First-principles data

| Crystal | Space group | Case | Functional | Remark | Result | experimental value |
|---|---|---|---|---|---|---|
| D019 Fe3Sn | P63/mmc | - | DFT-PBEsol | - | volume 13.2 Å³ per atom | volume = 13.98 Å³/atom (diffraction) |
| Sc2BaSnO6 | R3 | - | DFT-r2SCAN | - | electron effective mass 0.56 electron masses | - |
| calcium iridium ruthenium germanide CaIrRuGe2 | I-4m2, No. 119 | - | HISS | - | lowest optical phonon at the zone centre (negative if imaginary) 141.0 cm⁻¹ | - |
| potassium iridium fluoride KIrF6 | R-3m, No. 166 | - | SevenNet-0 (machine-learned potential) | - | elastic constant C44 4.65 GPa; Poisson's ratio (Hill average) 0.403; longitudinal speed of sound in a polycrystal 2.176 km/s; transverse speed of sound in a polycrystal 0.876 km/s; elastic Debye temperature 116.9 K | - |
| SrSiSO6 | P312, No. 149 | - | DFT-r2SCAN | without LO-TO splitting | highest zone-center phonon 899 cm⁻¹ | - |
| intermetallic TaAgAl2 | P4/mmm, No. 123 | - | DFT-r2SCAN | - | resistivity times mean free path, ρλ (along c) 21.64 10⁻¹⁶ Ω m² | - |
| magnesium cadmium zinc oxide MgCdZn2O4 | I-42m, No. 121 | - | DFT-r2SCAN | - | hole mass (harmonic mean over directions) 0.744 m_e | - |
| Ta2Ti4CN2 | C2, No. 5 | - | SevenNet-0 (machine-learned potential) | - | bulk modulus 232 GPa | - |
| intermetallic MgNi2Al | P4/mmm, No. 123 | - | DFT-r2SCAN | - | formation energy -0.41 eV per atom | - |
| scandium platinum phosphide ScPtP | F-43m, No. 216 | - | DFT-r2SCAN | - | volume 18.1 Å³ per atom | - |
| hafnium tin oxide HfSnO4 | Pnc2, No. 30 | - | MACE-MPA-0 (machine-learned potential) | - | energy of mixing from SnO2 and HfO2 in the Pbcn structure 30.80 meV/atom | - |
| intermetallic Sr2CuAl | R3m, No. 160 | on the lattice of Sr2PtAl | OFR2 | - | density of states within about 0.2 eV of the Fermi level 0.983 states/eV per atom; mean Fermi velocity 3.146 10⁵ m/s | - |
| Ag2CdSiS4 | Pmn21 | -0.8% biaxial strain in the (010) plane | r2SCAN+D4 | - | volume 21.8 Å³ per atom | - |
| cobalt nitride Co3N | P-6m2, No. 187 | - | PBEsol+DMFT | - | largest lasting moment of a d shell in the paramagnet 1.203 μB; largest instantaneous moment of a d shell 1.752 μB; mass enhancement of the quasiparticles 2.356 | - |
| gold aluminum sulfide AuAlS2 | P3m1, No. 156 | - | HSE12 | - | computed band gap 2.54 eV | - |
| cobalt aluminum germanide Co2AlGe2 | P-3m1, No. 164 | +2% biaxial strain in the (0001) plane | PET-OMat-S (machine-learned potential) | - | lowest optical phonon at the zone centre (negative if imaginary) 127.9 cm⁻¹ | - |